Relaxed structures from a DFT study of Si on Ti's site in BaTiO3 (R3m)

They can include metastable forms and reference structures, such as a clean host or a free molecule. Learned potentials proposed many of the starting structures, and made any amorphous part.

A periodic cell (Ba12O36SiTi11), relaxed in r2SCAN with forces of up to 0.22 eV/Å left:
60
Lattice="-5.6797 6.5584 -4.6628 2.8399 8.198 4.6628 5.6797 6.5584 -4.6628" pbc="T T T"
O -1.358 12.242 -6.979
O 1.363 12.255 -6.985
O -2.849 9.808 -6.883
O 2.853 9.821 -6.888
O 1.421 17.176 -6.903
O -0.003 14.404 -6.692
Si 0.001 12.819 -6.176
O 0.003 11.801 -4.857
Ba -2.782 11.492 -4.656
Ba 2.776 11.49 -4.658
Ba 0.002 16.284 -4.667
O -2.826 6.544 -4.57
O -1.377 9.068 -4.556
O 1.384 9.073 -4.552
O 4.295 13.953 -4.571
O 2.889 16.403 -4.583
O 1.392 18.823 -4.584
O 2.832 6.515 -4.55
O -4.306 9.025 -4.527
O 4.295 9.022 -4.514
O 1.583 13.995 -4.486
Ti 5.682 9.886 -3.584
Ti 2.885 14.747 -3.553
Ti -0.007 9.677 -3.434
Ba -0.002 13.115 -2.417
Ba 2.894 8.148 -2.284
Ba -2.904 8.158 -2.29
O -0.001 8.217 -2.277
O -1.42 10.683 -2.288
O 1.422 10.69 -2.276
Ba 5.683 13.114 -2.301
Ba 2.847 17.959 -2.313
O -1.391 5.771 -2.219
O 1.386 5.76 -2.214
O 4.256 10.625 -2.232
O -2.879 13.067 -2.213
O 2.884 13.072 -2.21
O -1.4 15.602 -2.217
O 1.404 15.598 -2.214
O 4.306 15.599 -2.188
Ti -0.004 6.501 -1.184
Ti -2.844 11.444 -1.235
Ti 2.843 11.444 -1.23
Ti 0.001 16.376 -1.235
Ti 5.682 16.404 -1.209
Ba 0.004 9.842 0.033
Ba 2.846 14.72 0.013
O -0.006 4.899 0.08
O 1.382 7.392 0.095
O 2.795 9.849 0.085
O -1.385 12.303 0.058
O 1.395 12.32 0.081
O 4.289 12.277 0.103
O 4.097 7.44 0.176
Ti 2.792 8.194 1.105
Ti -0.02 13.1 1.059
Ti 5.703 13.069 1.079
Ba 2.836 11.464 2.326
O 1.379 9.048 2.468
Ba 2.84 8.199 4.63

A periodic cell (Ba12O36SiTi11, charge +2), relaxed in r2SCAN with forces of up to 0.24 eV/Å left:
60
Lattice="-5.6797 6.5584 -4.6628 2.8399 8.198 4.6628 5.6797 6.5584 -4.6628" pbc="T T T"
Ba -0.036 9.838 -6.992
O -2.839 9.807 -6.894
O 2.832 9.851 -6.86
O 1.276 12.362 -6.886
O -0.042 14.626 -6.893
O 1.462 17.207 -6.904
Si -0.098 13.069 -6.293
Ti 2.698 8.313 -5.78
O -0.214 12.104 -4.777
O -0.981 13.451 -4.784
Ba -0.013 6.532 -4.629
O 2.805 6.538 -4.58
O 4.273 9.021 -4.553
O 1.4 9.116 -4.575
Ba 2.78 11.554 -4.633
Ba 0.031 16.349 -4.65
O 2.909 16.451 -4.575
O -2.824 6.552 -4.544
O -1.35 9.108 -4.546
O 4.335 13.983 -4.55
O 1.608 14.056 -4.503
Ti 5.645 9.783 -3.564
Ti 2.893 14.8 -3.554
Ti -0.068 9.656 -3.295
O 4.308 5.769 -2.404
Ba 0.003 3.28 -2.328
Ba -2.894 8.166 -2.288
Ba 2.805 8.178 -2.287
O -1.386 10.677 -2.272
O 1.416 10.682 -2.274
O -2.793 13.094 -2.28
Ba 0.054 13.137 -2.259
Ba 5.658 13.102 -2.297
O -1.364 15.543 -2.287
O -1.412 5.769 -2.194
O 1.376 5.752 -2.223
O -0.007 8.199 -2.242
O 4.245 10.637 -2.24
O 2.881 13.069 -2.199
O 1.427 15.62 -2.201
O 4.308 15.639 -2.182
Ti -2.87 11.463 -1.219
Ti 2.882 11.469 -1.239
Ti 0.011 16.391 -1.25
Ti -0.026 6.428 -1.127
Ba 2.792 4.868 0.021
O 7.069 12.294 0.037
O 1.362 2.463 0.097
O -0.03 4.893 0.086
O 1.517 7.352 0.098
O 2.917 9.699 0.081
Ba -0.003 9.871 0.071
O -1.385 12.34 0.1
O 1.393 12.302 0.121
O 4.275 12.274 0.094
Ti -0.004 13.112 1.088
Ti 5.679 13.124 1.061
Ti 2.644 8.265 1.29
O 1.423 9.026 2.389
Ba 2.848 8.189 4.597

A periodic cell (Ba12O36SiTi11, charge +2, atomic moments summing to 1.7 μB), relaxed in r2SCAN with forces of up to 0.25 eV/Å left:
60
Lattice="-5.6797 6.5584 -4.6628 2.8399 8.198 4.6628 5.6797 6.5584 -4.6628" pbc="T T T"
Ba 0.001 13.111 -9.309
Ba 0 9.835 -6.991
O -2.822 9.859 -6.9
O 2.826 9.851 -6.891
O 1.425 17.208 -6.902
O 0.005 14.421 -6.788
O -1.257 12.435 -6.732
O 1.279 12.421 -6.737
Si 0.013 13.107 -5.629
Ba 2.843 11.478 -4.654
O 0.002 11.613 -4.7
Ba 0.009 16.385 -4.662
O 2.851 6.546 -4.556
O 4.297 9.03 -4.558
O -1.384 9.068 -4.57
O 1.376 9.068 -4.58
Ba -2.839 11.484 -4.644
O -1.341 13.914 -4.588
O 1.334 13.902 -4.596
O 4.213 13.956 -4.588
O 2.821 16.345 -4.57
O -2.855 6.537 -4.535
Ti 5.682 9.902 -3.625
Ti 2.835 14.747 -3.585
Ti -0.004 9.767 -3.539
Ba -2.845 8.202 -2.322
O -0.001 8.218 -2.283
Ba 2.847 8.19 -2.332
O 4.256 10.637 -2.253
O -1.444 10.691 -2.251
O 1.444 10.676 -2.265
Ba 0 13.114 -2.303
O 2.847 13.074 -2.251
Ba 5.687 13.137 -2.342
O 4.275 15.591 -2.254
O -1.388 5.767 -2.243
O 1.397 5.772 -2.249
O -2.841 13.092 -2.243
O -1.388 15.603 -2.238
O 1.386 15.598 -2.235
Ti 0.003 6.548 -1.272
Ti -2.844 11.483 -1.253
Ti 2.846 11.453 -1.286
Ti -0.007 16.395 -1.242
Ti 5.689 16.387 -1.25
Ba -0.001 9.828 0.007
Ba 2.838 14.757 -0.024
O 1.388 2.479 0.109
O 0.004 4.91 0.067
O 1.469 7.397 0.077
O 2.863 9.796 0.079
O -1.397 12.315 0.118
O 1.402 12.305 0.084
O 4.283 12.312 0.076
O 7.071 12.332 0.106
Ti 5.628 13.079 1.048
Ti 2.859 8.19 1.064
Ti 0.046 13.074 1.055
Ba 2.841 11.461 2.322
O 1.401 9.044 2.408

A periodic cell (Ba12O36SiTi11, charge +1, atomic moments summing to 0.9 μB), relaxed in r2SCAN with forces of up to 0.24 eV/Å left:
60
Lattice="-5.6797 6.5584 -4.6628 2.8399 8.198 4.6628 5.6797 6.5584 -4.6628" pbc="T T T"
Ba -0.035 9.857 -6.97
O -1.43 12.287 -6.966
O -2.836 9.781 -6.884
O 2.857 9.846 -6.892
O 1.453 17.205 -6.911
O 1.212 12.397 -6.813
O -0.03 14.562 -6.836
Si -0.201 13.012 -5.979
Ti 2.725 8.293 -5.792
O -0.022 11.699 -4.795
O -1.225 13.806 -4.801
O 2.845 6.527 -4.577
Ba -0.014 6.556 -4.634
Ba 5.669 6.555 -4.645
O -4.298 9.018 -4.557
O -1.373 9.045 -4.57
O 4.296 9.032 -4.569
O 1.448 9.051 -4.619
Ba -2.847 11.466 -4.634
Ba 2.771 11.534 -4.644
Ba -0.001 16.352 -4.636
O 2.908 16.418 -4.591
O 1.463 18.829 -4.647
O -2.836 6.538 -4.533
O 1.575 14.023 -4.494
Ti 5.662 9.838 -3.572
Ti 2.764 4.993 -3.488
Ti 2.835 14.798 -3.514
Ti -0.109 9.736 -3.386
Ba 0.009 13.126 -2.361
Ba 0.011 3.273 -2.324
O 1.417 5.732 -2.278
Ba -2.911 8.172 -2.266
O 0.016 8.217 -2.282
Ba 2.83 8.195 -2.288
O -1.35 10.661 -2.326
O 1.463 10.694 -2.273
O 4.271 10.652 -2.251
O -2.794 13.09 -2.298
Ba 5.672 13.134 -2.274
O -1.361 15.554 -2.262
O -1.396 5.77 -2.213
O 2.898 13.096 -2.22
O 1.448 15.599 -2.221
O 4.337 15.618 -2.225
Ti 2.868 11.46 -1.241
Ti -0.004 16.387 -1.235
Ti -0.074 6.519 -1.126
Ti -2.939 11.508 -1.149
Ba -0.011 9.86 0.031
O 0.004 4.903 0.073
O -1.335 7.391 0.068
O 1.485 7.377 0.069
O 2.88 9.79 0.066
O -1.378 12.326 0.088
O 1.401 12.319 0.097
O 4.304 12.296 0.099
Ti 0.013 13.092 1.063
Ti 2.722 8.236 1.213
O 1.481 9.001 2.348

A periodic cell (Ba12O36SiTi11, charge +2), relaxed in r2SCAN with forces of up to 0.19 eV/Å left:
60
Lattice="-5.6797 6.5584 -4.6628 2.8399 8.198 4.6628 5.6797 6.5584 -4.6628" pbc="T T T"
O 1.466 12.289 -6.975
O 2.86 9.796 -6.902
O -2.813 9.869 -6.914
O 1.392 17.189 -6.935
O -1.172 12.398 -6.81
O 0.035 14.517 -6.822
Si 0.237 12.987 -5.984
Ti 2.939 8.257 -5.817
O 0.045 11.685 -4.81
O 1.23 13.81 -4.817
Ba -2.768 11.527 -4.666
Ba 2.873 11.487 -4.674
Ba -0.025 16.349 -4.656
O -2.814 6.559 -4.606
O 4.27 9.013 -4.575
O -1.361 9.089 -4.602
O 1.401 9.055 -4.589
O 4.2 13.959 -4.609
O 2.788 16.351 -4.622
O 1.393 18.862 -4.576
O 2.859 6.537 -4.546
Ti 5.755 9.902 -3.58
Ti 0.033 9.706 -3.491
Ti 2.966 14.789 -3.462
Ba -0.036 13.143 -2.365
O -1.34 5.775 -2.255
Ba -2.807 8.189 -2.336
O 0.021 8.235 -2.304
Ba 2.903 8.163 -2.28
O -1.455 10.701 -2.287
O 1.414 10.706 -2.315
O 4.216 10.666 -2.255
O 2.789 13.124 -2.322
Ba 5.679 13.123 -2.309
O 1.371 15.592 -2.295
O 4.214 15.555 -2.31
Ba 2.865 18.02 -2.336
O 1.43 5.78 -2.228
O -1.414 15.649 -2.226
Ti 0.004 16.389 -1.267
Ti 0.032 6.525 -1.226
Ti 2.805 11.436 -1.247
Ti -2.831 11.465 -1.234
Ba -0.013 9.867 0.01
O 2.771 9.885 0.047
Ba -2.821 14.748 -0.013
Ba 2.847 14.742 -0.006
O 1.391 2.498 0.099
O 0.015 4.908 0.069
O 1.367 7.421 0.084
O -1.4 12.303 0.056
O 1.396 12.335 0.055
O 4.288 12.329 0.065
O 4.109 7.473 0.172
Ti 2.784 8.207 1.099
Ti -0.022 13.133 1.062
Ti 5.66 13.06 1.056
Ba 2.856 11.49 2.311
O 2.777 6.526 2.43
O 1.358 9.045 2.445

A periodic cell (Ba12O36SiTi11), relaxed in r2SCAN with forces of up to 0.23 eV/Å left:
60
Lattice="-5.6797 6.5584 -4.6628 2.8399 8.198 4.6628 5.6797 6.5584 -4.6628" pbc="T T T"
Ba -0.017 13.144 -9.169
O 1.581 12.172 -7.036
O -2.79 9.847 -6.923
Ba -0.019 9.915 -6.917
O -1.126 12.476 -6.678
Ti -2.952 8.246 -5.797
Ti 2.852 8.328 -5.709
Si -0.263 12.977 -5.356
O 1.105 13.774 -4.852
O -4.225 9.034 -4.653
O 4.239 9.057 -4.651
O 4.23 13.921 -4.652
O -2.811 6.541 -4.618
O 2.89 6.526 -4.56
Ba -0.029 6.589 -4.6
O -1.394 9.02 -4.58
O 1.456 9.007 -4.646
Ba 2.756 11.52 -4.631
O 2.809 16.322 -4.591
Ba -0.014 16.355 -4.62
O 1.469 18.851 -4.574
O -0.068 11.51 -4.546
O -1.433 13.862 -4.537
Ti -2.901 4.954 -3.496
Ti -0.159 9.781 -3.381
Ti 5.614 9.884 -3.364
Ti 2.874 14.893 -3.349
O 5.639 8.403 -2.399
Ba -0.031 3.288 -2.292
O 1.502 5.731 -2.297
O -1.348 5.75 -2.295
O 0.011 8.229 -2.294
Ba 2.844 8.18 -2.254
O -1.419 10.616 -2.277
O 1.443 10.66 -2.254
O 4.262 10.719 -2.308
O 7.098 10.723 -2.27
O 2.815 13.105 -2.293
Ba 5.662 13.149 -2.28
O 1.445 15.54 -2.319
O 4.233 15.548 -2.295
O 5.715 17.955 -2.288
Ba -2.977 8.16 -2.248
O -2.831 13.091 -2.216
Ba -0.031 13.147 -2.221
O -1.381 15.607 -2.238
Ti 2.725 11.506 -1.2
Ti -0.126 6.532 -1.089
Ti -2.918 11.574 -1.115
O -0.007 4.995 -0.005
Ba -0.023 9.841 0.047
O -1.388 12.251 0.033
O 1.501 12.256 0.019
Ba 2.743 4.91 0.065
O 1.431 7.407 0.09
O 2.877 9.793 0.08
O 4.309 12.316 0.079
Ti 2.724 8.251 1.194
Ti 5.546 13.113 1.156
O 1.461 8.983 2.385

A periodic cell (Ba26O78SiTi25), relaxed in r2SCAN with forces of up to 0.10 eV/Å left:
130
Lattice="-2.8399 11.4772 -4.6628 -8.5196 -1.6396 -9.3255 -5.6797 6.5584 9.3255" pbc="T T T"
Ba -11.371 9.864 -13.772
O -9.789 8.905 -11.656
O -9.949 4.14 -11.513
Si -11.653 9.712 -9.943
O -10.279 10.495 -9.464
Ba -8.586 8.244 -9.28
O -8.555 3.399 -9.227
O -10.035 5.838 -9.156
O -7.189 10.652 -9.181
O -14.206 13.1 -9.179
O -11.476 8.25 -9.108
O -12.827 10.601 -9.123
Ti -8.482 1.643 -8.113
Ti -11.425 6.502 -8.099
Ti -8.436 11.599 -7.987
O -8.596 0.275 -6.987
O -10.017 2.585 -6.858
O -7.096 2.553 -6.872
Ba -8.541 4.949 -6.937
O -8.562 9.819 -6.859
Ba -5.696 9.866 -6.916
O -12.766 12.314 -6.859
O -9.939 12.254 -6.909
O -5.691 4.925 -6.827
O -11.412 4.971 -6.842
O -12.84 7.415 -6.802
O -9.95 7.416 -6.822
O -7.141 7.414 -6.83
Ba -11.38 9.879 -6.815
Ti -8.577 8.199 -5.856
Ti -11.383 3.279 -5.828
Ti -5.707 3.314 -5.837
Ti -11.456 13.173 -5.802
Ba -8.533 1.611 -4.59
Ba -11.388 6.58 -4.562
Ba -5.702 6.571 -4.59
Ba -14.215 11.502 -4.572
Ba -8.553 11.517 -4.566
O -15.595 13.909 -4.578
O -12.702 13.904 -4.594
O -5.733 1.59 -4.515
O -9.944 4.14 -4.508
O -7.142 4.128 -4.512
O -4.267 4.134 -4.491
O -8.529 6.554 -4.509
O -9.954 9.04 -4.494
O -12.763 9.051 -4.486
O -7.088 9.06 -4.499
O -4.272 9.054 -4.471
O -11.344 11.449 -4.5
O -9.895 13.962 -4.518
O -5.683 11.458 -4.447
Ti -8.556 4.927 -3.52
Ti -2.855 4.962 -3.506
Ti -11.377 9.841 -3.484
Ti -5.792 9.836 -3.493
Ti -14.278 14.775 -3.444
Ba -5.707 3.316 -2.252
Ba -11.383 13.139 -2.268
O -4.303 0.815 -2.209
Ba -11.389 3.31 -2.242
O -8.512 3.266 -2.202
O -2.889 3.258 -2.171
O -12.783 5.775 -2.155
O -9.967 5.771 -2.187
O -7.082 5.787 -2.167
O -4.305 5.79 -2.158
Ba -14.197 8.223 -2.248
O -11.353 8.192 -2.176
Ba -8.563 8.202 -2.24
O -5.685 8.23 -2.155
Ba -2.849 8.269 -2.224
O -12.795 10.677 -2.181
O -9.907 10.693 -2.16
O -7.092 10.674 -2.163
O -14.167 13.083 -2.212
O -8.523 13.1 -2.156
Ba -5.653 13.121 -2.218
O -12.722 15.59 -2.203
O -3.978 10.852 -1.947
Ti -11.388 6.547 -1.153
Ti -5.704 6.58 -1.172
Ti -14.207 11.443 -1.168
Ti -2.753 1.745 -1.082
Ti -8.557 11.516 -1.147
O -1.463 2.53 0.081
O -11.339 4.911 0.103
Ba -8.55 4.932 0.076
Ba -2.853 4.952 0.071
O -12.809 7.45 0.113
Ba -5.793 9.818 0.122
Ba -11.379 9.859 0.071
Ba -8.562 14.794 0.082
O -4.289 2.481 0.172
O -5.689 4.917 0.162
O -9.955 7.403 0.179
O -7.166 7.404 0.179
O -4.284 7.419 0.185
O -8.556 9.825 0.182
O -9.969 12.335 0.155
O -7.101 12.324 0.169
O -12.765 12.36 0.161
O -11.377 14.761 0.17
Ti -5.707 3.308 1.16
Ti -8.59 8.194 1.175
Ti -11.397 13.153 1.154
Ti -5.802 13.177 1.244
Ba -5.736 6.569 2.427
Ba -8.564 11.503 2.419
O -7.107 13.941 2.439
O -7.123 4.132 2.497
O -4.251 4.148 2.505
Ba -11.478 6.515 2.468
O -8.556 6.558 2.508
O -9.995 9.047 2.505
O -7.107 9.054 2.524
O -5.716 11.474 2.516
O -9.926 13.989 2.513
O -8.542 16.394 2.518
Ti -8.578 4.943 3.497
Ti -5.718 9.857 3.502
Ti -8.579 14.837 3.555
Ba -8.546 8.225 4.748
O -4.314 5.782 4.848
O -7.148 10.694 4.843
O -8.543 13.111 4.825
O -7.106 5.786 4.853
O -5.71 8.2 4.853
Ti -5.708 6.59 5.838
O -7.159 7.407 7.189

A periodic cell (Ba26O78SiTi25, charge +2), relaxed in r2SCAN with forces of up to 0.11 eV/Å left:
130
Lattice="-2.8399 11.4772 -4.6628 -8.5196 -1.6396 -9.3255 -5.6797 6.5584 9.3255" pbc="T T T"
O -9.927 4.144 -11.523
O -10.094 9.068 -11.538
Si -11.472 9.783 -10.945
O -11.589 8.824 -9.421
O -12.369 10.155 -9.42
Ba -8.573 8.258 -9.304
O -8.56 3.263 -9.189
O -10.025 5.877 -9.201
O -14.141 13.046 -9.243
O -9.77 10.769 -9.142
Ti -8.541 1.658 -8.242
Ti -8.467 11.521 -8.215
Ti -11.392 6.35 -7.984
Ba -8.511 4.905 -6.952
Ba -5.695 9.858 -6.99
O -8.573 -0.142 -6.869
O -9.973 2.449 -6.861
O -7.102 2.446 -6.873
O -11.364 4.905 -6.897
O -5.706 4.887 -6.881
O -12.776 7.434 -6.904
O -9.965 7.433 -6.917
O -7.145 7.39 -6.884
O -8.494 9.816 -6.853
Ba -11.317 9.871 -6.912
O -12.762 12.272 -6.946
O -9.962 12.35 -6.853
Ti -5.699 3.249 -5.889
Ti -8.513 8.211 -5.894
Ti -11.349 13.129 -5.895
Ti -11.354 3.105 -5.779
O -4.212 -0.78 -4.552
Ba -8.486 1.571 -4.634
O -5.638 1.687 -4.55
O -4.224 4.146 -4.553
O -8.545 6.518 -4.559
Ba -5.714 6.544 -4.641
Ba -11.356 6.564 -4.6
O -7.086 9.016 -4.555
O -4.29 8.996 -4.61
O -5.712 11.43 -4.582
Ba -14.205 11.488 -4.593
Ba -8.53 11.498 -4.642
O -15.624 13.955 -4.555
O -12.851 13.962 -4.553
O -9.946 13.963 -4.551
O -9.936 4.095 -4.548
O -7.146 4.097 -4.547
O -9.973 9.045 -4.542
O -12.758 9.051 -4.548
O -11.375 11.467 -4.546
Ti -8.541 4.9 -3.573
Ti -2.852 4.932 -3.559
Ti -11.366 9.844 -3.56
Ti -5.744 9.875 -3.552
Ti -14.226 14.76 -3.579
O -4.226 10.672 -2.394
Ba -11.37 3.304 -2.288
Ba -5.679 3.302 -2.307
Ba -14.206 8.223 -2.318
Ba -8.535 8.19 -2.318
Ba -2.877 8.17 -2.291
Ba -11.379 13.142 -2.31
Ba -5.734 13.099 -2.325
O -4.223 0.874 -2.196
O -8.546 3.253 -2.212
O -2.835 3.283 -2.225
O -12.76 5.769 -2.237
O -9.981 5.759 -2.212
O -7.082 5.754 -2.217
O -4.292 5.762 -2.209
O -11.373 8.191 -2.213
O -5.687 8.175 -2.222
O -12.828 10.708 -2.203
O -9.921 10.68 -2.215
O -7.117 10.661 -2.243
O -14.232 13.128 -2.209
O -8.531 13.082 -2.204
O -12.801 15.614 -2.214
Ti -2.834 1.669 -1.241
Ti -11.371 6.571 -1.231
Ti -5.706 6.567 -1.233
Ti -14.215 11.523 -1.228
Ti -8.559 11.473 -1.223
Ba -8.537 4.929 0.024
Ba -2.866 4.902 0.02
Ba -11.38 9.845 0.023
Ba -5.75 9.802 0.031
Ba -8.578 14.759 0.025
O -4.3 2.487 0.135
O -1.422 2.476 0.119
O -11.392 4.905 0.115
O -5.684 4.904 0.13
O -12.832 7.404 0.114
O -9.94 7.401 0.112
O -7.144 7.396 0.112
O -4.231 7.466 0.14
O -8.532 9.822 0.109
O -12.788 12.318 0.12
O -9.968 12.312 0.113
O -6.995 12.311 0.121
O -11.392 14.729 0.115
Ti -5.712 3.292 1.107
Ti -8.561 8.188 1.095
Ti -11.397 13.116 1.099
Ti -5.876 13.158 1.365
O -7.142 4.115 2.448
Ba -5.723 6.532 2.357
Ba -11.404 6.551 2.367
O -8.532 6.55 2.434
O -9.97 9.036 2.433
O -7.052 9.066 2.447
Ba -8.579 11.46 2.366
O -5.647 11.5 2.404
O -9.918 13.946 2.444
O -7.103 13.929 2.415
O -8.525 16.355 2.435
O -4.232 4.109 2.477
Ti -8.566 4.941 3.433
Ti -5.685 9.832 3.454
Ti -8.667 14.823 3.532
Ba -8.507 8.221 4.674
O -5.657 8.194 4.736
O -4.27 5.737 4.78
O -7.054 5.769 4.765
O -7.104 10.699 4.756
O -8.517 13.114 4.777
Ti -5.674 6.567 5.741
O -7.124 7.415 7.081
Ba -5.7 6.587 9.25

A periodic cell (Ba26O78SiTi25, charge +1, atomic moments summing to 0.9 μB), relaxed in r2SCAN:
130
Lattice="-2.8399 11.4772 -4.6628 -8.5196 -1.6396 -9.3255 -5.6797 6.5584 9.3255" pbc="T T T"
Ba -11.38 9.861 -13.929
O -9.927 4.152 -11.535
O -10.242 9.183 -11.398
Si -11.671 9.689 -10.499
O -11.432 8.361 -9.375
O -12.71 10.564 -9.378
Ba -8.596 8.266 -9.289
O -14.189 13.114 -9.251
O -8.547 3.281 -9.215
O -9.998 5.815 -9.21
O -7.079 10.692 -9.205
O -9.822 10.75 -9.087
Ti -8.54 1.725 -8.249
Ti -8.489 11.517 -8.194
Ti -11.392 6.467 -8.134
Ba -8.536 4.944 -6.955
Ba -11.359 9.852 -7.022
Ba -5.697 9.866 -6.961
O -9.963 2.467 -6.872
O -7.122 2.451 -6.875
O -5.714 4.889 -6.876
O -11.369 4.966 -6.933
O -12.806 7.426 -6.897
O -9.935 7.441 -6.901
O -7.131 7.396 -6.876
O -12.738 12.302 -6.923
O -8.491 9.832 -6.836
O -9.94 12.358 -6.847
O -8.55 -0.301 -6.737
Ti -5.707 3.263 -5.884
Ti -8.521 8.223 -5.889
Ti -11.345 13.119 -5.912
Ti -11.371 3.207 -5.826
Ba -14.213 11.486 -4.651
Ba -8.513 1.577 -4.638
O -9.938 4.119 -4.558
Ba -11.364 6.574 -4.638
Ba -5.709 6.56 -4.636
O -4.265 9.017 -4.572
O -12.765 9.057 -4.553
O -11.374 11.474 -4.551
Ba -8.527 11.5 -4.629
O -12.825 13.961 -4.559
O -5.658 1.674 -4.546
O -7.148 4.116 -4.547
O -4.235 4.142 -4.549
O -8.544 6.531 -4.543
O -9.973 9.049 -4.543
O -7.081 9.03 -4.528
O -5.69 11.446 -4.532
O -15.608 13.96 -4.534
O -9.943 13.974 -4.537
Ti -8.534 4.909 -3.565
Ti -2.854 4.944 -3.563
Ti -11.364 9.86 -3.583
Ti -14.166 14.737 -3.589
Ti -5.719 9.877 -3.513
Ba -11.378 3.296 -2.307
Ba -5.68 3.304 -2.309
Ba -14.203 8.224 -2.32
Ba -8.548 8.196 -2.309
Ba -2.879 8.205 -2.282
Ba -11.368 13.144 -2.296
Ba -5.714 13.114 -2.296
O -4.219 0.872 -2.181
O -8.54 3.261 -2.217
O -2.829 3.28 -2.209
O -12.78 5.762 -2.205
O -9.998 5.76 -2.197
O -7.098 5.75 -2.212
O -4.295 5.766 -2.214
O -11.39 8.184 -2.202
O -5.712 8.161 -2.216
O -4.338 10.63 -2.208
O -12.834 10.725 -2.216
O -9.946 10.688 -2.211
O -7.158 10.664 -2.229
O -8.538 13.102 -2.201
O -14.244 13.165 -2.212
O -12.815 15.605 -2.209
Ti -2.83 1.675 -1.223
Ti -11.383 6.571 -1.225
Ti -5.712 6.567 -1.228
Ti -14.215 11.531 -1.248
Ti -8.558 11.482 -1.226
Ba -8.536 4.939 0.026
Ba -2.872 4.929 0.024
Ba -5.74 9.819 0.047
Ba -11.379 9.855 0.023
Ba -8.569 14.775 0.039
O -4.302 2.498 0.134
O -1.412 2.487 0.148
O -5.696 4.909 0.129
O -9.952 7.401 0.128
O -7.16 7.396 0.121
O -4.256 7.426 0.121
O -8.554 9.823 0.117
O -12.791 12.33 0.114
O -9.985 12.318 0.115
O -7.068 12.32 0.109
O -11.388 14.74 0.126
O -11.4 4.9 0.156
O -12.843 7.403 0.154
Ti -5.712 3.293 1.105
Ti -8.568 8.198 1.107
Ti -11.406 13.13 1.099
Ti -5.795 13.142 1.198
Ba -11.42 6.545 2.404
O -8.546 6.547 2.446
Ba -5.713 6.559 2.365
O -9.991 9.039 2.443
Ba -8.567 11.486 2.359
O -5.672 11.48 2.407
O -7.056 13.921 2.376
O -7.156 4.127 2.458
O -4.238 4.146 2.466
O -7.082 9.057 2.459
O -9.91 13.961 2.457
O -8.516 16.362 2.46
Ti -8.569 4.947 3.448
Ti -5.695 9.857 3.431
Ti -8.624 14.819 3.514
Ba -8.525 8.219 4.685
O -7.07 5.772 4.787
O -4.276 5.767 4.776
O -5.674 8.189 4.772
O -7.116 10.698 4.77
O -8.512 13.108 4.768
Ti -5.686 6.585 5.766
O -7.115 7.411 7.121

A periodic cell (Ba12O36SiTi11), relaxed in r2SCAN with forces of up to 0.18 eV/Å left:
60
Lattice="-5.6797 6.5584 -4.6628 2.8399 8.198 4.6628 5.6797 6.5584 -4.6628" pbc="T T T"
Ba -0.011 13.132 -9.265
Ba -0.01 9.857 -7
O -2.845 9.838 -6.894
O 2.841 9.813 -6.896
O 1.411 12.323 -6.862
O 1.431 17.233 -6.896
O -1.233 12.365 -6.78
O 0.051 14.591 -6.779
Si 0.14 13.05 -5.949
Ba -0.01 6.582 -4.675
Ba -2.798 11.527 -4.682
Ba 2.869 11.477 -4.671
O 1.353 13.868 -4.657
O -2.839 6.553 -4.564
O -4.269 9.04 -4.556
O -1.373 9.084 -4.584
O 1.393 9.074 -4.57
O 0.047 11.58 -4.65
O 4.2 13.955 -4.58
O 2.81 16.348 -4.582
O 2.839 6.543 -4.546
O 4.3 9.029 -4.544
Ti 0.016 9.899 -3.614
Ti 5.702 9.857 -3.573
Ti 2.791 14.73 -3.612
Ba -0.011 3.295 -2.326
Ba -2.836 8.212 -2.336
O 0.014 8.195 -2.255
Ba 2.921 8.172 -2.304
O -1.444 10.715 -2.261
O 1.429 10.693 -2.256
Ba -0.023 13.143 -2.333
O 2.82 13.098 -2.251
Ba 5.662 13.13 -2.328
O 1.369 15.587 -2.267
O -1.374 5.766 -2.245
O 1.419 5.773 -2.235
O 4.231 10.673 -2.225
O -2.873 13.112 -2.218
O -1.42 15.625 -2.22
O 4.265 15.589 -2.247
Ti 0.021 6.601 -1.266
Ti -2.853 11.501 -1.254
Ti 2.815 11.467 -1.252
Ti -0.024 16.405 -1.25
Ti 5.67 16.388 -1.25
Ba 5.66 9.807 -0.012
Ba -0.021 9.854 -0.002
O 0.014 4.878 0.11
O 1.403 7.41 0.09
O 2.807 9.852 0.093
O -1.408 12.319 0.098
O 1.378 12.337 0.095
O 4.286 12.336 0.101
O 7.07 12.321 0.103
O 4.194 7.432 0.158
Ti 2.827 8.213 1.086
Ti -0.015 13.133 1.1
Ti 5.659 13.1 1.085
O 1.378 9.042 2.441

A periodic cell (Ba12O36SiTi11), relaxed in r2SCAN with forces of up to 0.24 eV/Å left:
60
Lattice="-5.6797 6.5584 -4.6628 2.8399 8.198 4.6628 5.6797 6.5584 -4.6628" pbc="T T T"
Ba -0.003 13.121 -9.256
Ba 0.002 9.862 -6.988
O -2.841 9.816 -6.891
O 2.846 9.818 -6.896
O 1.442 17.226 -6.895
O -1.317 12.34 -6.815
O 1.327 12.342 -6.82
O 0.004 14.599 -6.78
Si 0.005 13.065 -5.906
Ba -0.001 6.571 -4.665
Ba -2.82 11.488 -4.675
Ba 2.835 11.489 -4.681
Ba 0 16.37 -4.674
O -2.84 6.541 -4.555
O 2.841 6.542 -4.554
O -4.281 9.025 -4.559
O -1.383 9.067 -4.573
O 1.383 9.075 -4.567
O 0.005 11.579 -4.641
O -1.39 13.913 -4.596
O 1.387 13.907 -4.601
O 4.226 13.951 -4.571
O 2.83 16.36 -4.574
O 1.399 18.878 -4.563
O 4.293 9.027 -4.55
Ti 5.684 9.838 -3.571
Ti -0.003 9.875 -3.602
Ti 2.797 14.731 -3.608
Ba -2.875 8.178 -2.318
Ba 2.892 8.177 -2.322
Ba -0.003 13.125 -2.325
Ba 5.681 13.125 -2.326
O -1.389 5.76 -2.234
O 1.399 5.763 -2.233
O 0.006 8.191 -2.25
O -1.438 10.696 -2.248
O 1.441 10.693 -2.246
O 4.237 10.672 -2.228
O -2.838 13.098 -2.237
O 2.838 13.094 -2.236
O -1.394 15.585 -2.24
O 1.392 15.586 -2.245
O 4.285 15.592 -2.238
Ti 0 6.58 -1.262
Ti 2.839 11.472 -1.251
Ti 5.689 16.374 -1.26
Ti -2.842 11.48 -1.249
Ti -0.01 16.385 -1.249
Ba -0.004 9.836 0.002
O 0.008 4.871 0.108
O 1.457 7.391 0.091
O 2.849 9.806 0.091
O -1.398 12.317 0.106
O 1.381 12.325 0.109
O 4.296 12.328 0.109
Ti 2.881 8.17 1.061
Ti -0.011 13.114 1.109
Ti 5.685 13.111 1.1
Ba 2.842 11.472 2.332
O 1.4 9.033 2.423
